Computed values

PET-OMat-S (machine-learned potential) predicts that a (110)-oriented surface of monoclinic cobalt monogermanide (d_slab = 10.7 Å) has a surface energy γ of 1.5 J/m2. revTPSS predicts that HfZrTi2NbN5 (Imm2) (remark: doubtful: it includes the strain energy of another functional's geometry) has a formation energy per atom of -1.7 eV atom⁻¹. PET-MAD-S 1.6 (machine-learned potential) gives ordered CuI0.25Br0.75 (P-43m) a Hill shear modulus of 11.87 GPa, a Young's modulus (Voigt–Reuss–Hill average) of 33.03 GPa, a highest Γ-point phonon frequency of the simulation cell of 164.8 1/cm, a ΔH_mix relative to CuI (F-43m) and CuBr (F-43m) of 4.135 meV per atom, a Voigt-Reuss-Hill Poisson ratio ν_VRH of 0.391 and a vL (polycrystal) of 3.494 km s⁻¹. DFT (PBEsol) predicts that a (100)-oriented surface of rutile chromium dioxide (P42/mnm) (d_slab = 4.4 Å) has a density of states within about 0.2 eV of the Fermi energy of 0.346 states/eV per atom, a spin polarization around the Fermi energy of 100 % and a maximum site-projected spin moment of 2.031 μ_B. DFT (PBEsol) predicts that a (010)-oriented surface of Ca-Hf-Pt compound CaHfPt2 (Amm2) (d_slab = 6.8 Å) has a density of states within about 0.2 eV of the Fermi energy of 0.700 states/eV per atom. HSE06@PBE predicts that a (11-20)-oriented surface of ordered Mg0.25Zn0.75O (P3m1) (d_slab = 4.9 Å) has an electron affinity of 3.7 eV. Measurements on undoped Si3N4 (amorphous) find a band gap of 5.0 eV (298 K). PBE0 predicts that a neutral nitrogen vacancy (V(N)) (site 1 of 2) in beta-silicon nitride (P63/m) (calculated in a cell of 42 atoms) has a calculated largest energy gap near the Fermi level of 3.193 eV, a calculated energy gap between occupied and unoccupied states of 0.000 eV, a total magnetization of the cell of 1 μ_B and a maximum site-projected spin moment of 0.111 μ_B. DFT (PBE) predicts that Mn9AgIr2N3 (manganese silver iridium nitride) (P-3m1) has a total magnetic moment per atom of 1.9 Bohr magnetons per atom. DFT (PBEsol) predicts that a (11-20)-oriented surface of ordered GaP0.5As0.5 (P3m1) (d_slab = 7.8 Å) has an average distance from each atom to its closest neighbor of 2.348 Å, a slab thickness d between the centres of the outermost atoms of 6.501 Å and a minimum atomic pair distance r_min of 2.299 Å. PBE+D3(BJ) gives a sheet of TaSe2 (P63/mmc) (1 layer) an energy of cleavage of 0.6 J/m2. WC predicts that tetragonal pentatantalum trisilicide has a density of states within about 0.4 eV of the Fermi energy of 0.357 states/eV per atom. Experimentally, SiO2 (amorphous) has an ionisation energy of 9.4 eV. DFT (PBE) predicts that a (110)-oriented surface of stishovite (silica) (P42/mnm) (d_slab = 12.0 Å) has an ionization energy of 8.0 eV. DFT (PBEsol) predicts that a (110)-oriented surface of Nb2Cr2CN (P4mm) (d_slab = 6.4 Å) (remark: doubtful) has a WF of 4.1 eV. r2SCAN meta-GGA gives Ga3Te4 (Fd-3m) a density of states within about 0.4 eV of the Fermi energy of 0.282 states/eV per atom. DFT (PBEsol) predicts that a (001)-oriented surface of ReSTe (F-43m) (d_slab = 10.0 Å) has a surface energy γ of 0.7 J/m2. Experimentally, MgSb2O6 (P42/mnm) has an optical gap of 4.05 eV (the middle of three measurements from 3.86 to 4.3 eV, at an unstated temperature). DFT (PBEsol) predicts that magnesium antimonate (C2/m) has a calculated bandgap energy of 1.5 eV. DFT (PBE) predicts that TaMoC2 (Imm2) has a density of states within about 0.4 eV of the Fermi energy of 0.526 states/eV per atom. PBE+D3(BJ) gives a (11-20)-oriented surface of lithium indium telluride (P3m1) (d_slab = 4.6 Å) an ionization energy of 5.7 eV. DFT (PBE) gives HfZrC2 (R-3m) a density of states within about 0.2 eV of the Fermi energy of 0.147 states/eV per atom. HSE06 hybrid DFT gives the (11-20) surface of CdBe4S3Se2 (R3m) (7.2 Å film) an electron affinity of 2.9 eV. PBE+D3 predicts that a neutral native phosphorus interstitial (P(i)) in Ga5AlP3Sb3 (P3m1) (36-site supercell, all Δμ = 0 relative to the elemental phases) (remark: doubtful: it includes the strain energy of another functional's geometry) has a formation enthalpy of 1.6 eV. HSE06 hybrid DFT gives a sheet of NiClI (R3m) (2 layers) a total magnetic moment per atom of 0.7 Bohr magnetons per atom. r²SCAN+D3(BJ) predicts that a 2D sheet of ordered In0.25Ga0.75Se (P21/m) (3L) (remark: doubtful) has an ionization energy of 5.6 eV. revPBE gives CoNiGeSi (Pmc21) (remark: doubtful: it includes the strain energy of another functional's geometry) a formation energy per atom of -0.3 eV atom⁻¹.